crystal	symmetry	system	functional	remark	result	observed
chalcopyrite cadmium germanium arsenide	I-42d	external pressure of 2 GPa	HISS+SOC	-	calculated minimum direct energy gap 1.037 eV	CdGeAs2 (I-42d) at ambient pressure: band gap = 0.57 eV
RbNaCdO2	C2/m	-	MVS	-	electron band mass 0.33 m0	-
Li2TlAsTe4	I-42m	-	r²SCAN	-	E_form -0.46 eV/atom	-
NaFeO6Cl	P312	-	HSE06	-	lowest q = 0 optical phonon frequency ν_opt (minus sign if imaginary) 147.3 1/cm	-
Cu2ZrSTe2	C2/m	-	PET-OMat-S (machine-learned potential)	without LO-TO splitting	highest-frequency Γ mode without LO–TO splitting 299 1/cm	-
LaAg2Al2	I4/mmm	uniaxial strain ε = +2% along [110]	r²SCAN	-	a 4.567 Å; c-axis length 10.38 Å; mass per unit volume 6.269 g/cm³; ⟨dNN⟩ 2.767 Å; shortest La–X distance (X in the first shell) 3.437 Å; distance from La to its farthest first-shell neighbor 3.512 Å	-
bismuth oxyselenide	I4/mmm	(100) in-plane biaxial strain of +2%	r²SCAN	-	E(ε) − E(0) 6.683 meV atom⁻¹; average in-plane stress (tensile positive) 2.818 GPa	-
MgP2	Pna21	-	PBEsol	-	harmonic mean of the directional hole effective masses 0.789 m0; GH 21.39 GPa; Young's modulus E in the Hill approximation 56.94 GPa; Poisson's ratio (Voigt–Reuss–Hill average) 0.331; isotropic aggregate VP 6.371 km/s	-
Rb2HgGeSe4	I-42m	-0.5% biaxial strain in the (100) plane	r²SCAN	-	c-axis length 6.958 Å; mass per unit volume 5.267 g/cm³; ⟨dNN⟩ 2.697 Å; shortest Hg–X distance (X in the first shell) 2.720 Å; distance from Hg to its farthest first-shell neighbor 2.720 Å; perpendicular strain ε⊥ along the (100) normal 0.300 %	-
Rb2MgO2	Ibam	-	HSE06	-	lowest q = 0 optical phonon frequency ν_opt (minus sign if imaginary) 49.77 1/cm	-
WNbRuCu	P2/m	-	HSE06	-	calculated VBM–CBM gap 0.00 eV	-
Ti2Pt2SnSi	R3m	-	PBEsol	doubtful	mean clamped-ion dielectric constant 19.38; n_avg (long-wavelength limit, mean over directions) 4.402	-
LaHTeS	Pm	-	WC	-	average volume per atom 25.1 A^3/atom	-
V6RhGa	Pm-3	-	HSE06	-	E_form -0.34 eV/atom	-
SrPb2SnO	P4/mmm	-	MACE-MPA-0 (machine-learned potential)	-	GH 22.03 GPa; Young's modulus E in the Hill approximation 58.11 GPa; frequency of the highest optical mode at Γ in the computed cell 304.7 1/cm; Poisson's ratio (Voigt–Reuss–Hill average) 0.319; isotropic aggregate VP 3.185 km/s; transverse wave speed cT in a polycrystalline solid 1.642 km/s	-
Ga4Al3PAs6	R3m	-	PBEsol	-	calculated VBM–CBM gap 0.88 eV	-